First-principles data

formula & space group & system & method & remark & calculated smallest direct gap [eV] & lab value \\
\hline
MgZn2O3 & Cm & +2% biaxial strain in the (001) plane & LDA & - & 1.475 & MgZn2O3 (alloy, P63mc): band gap = 3.99 eV (film, optical transmission) \\
CdZnSeTe & P3m1 & - & B3PW91 & - & 0.960 & - \\
ordered SnS$_{0.5}$Se$_{0.5}$ & R$\bar{3}$m & - & HSE06@PBE & doubtful: the step to a band edge, which was taken from another method's bands, may not hold here & 0.312 & - \\
vacancy-ordered double perovskite rubidium hexabromostannate & Fm$\bar{3}$m & +3% biaxial strain in the (110) plane, other dimensions held & r²SCAN & - & 1.765 & - \\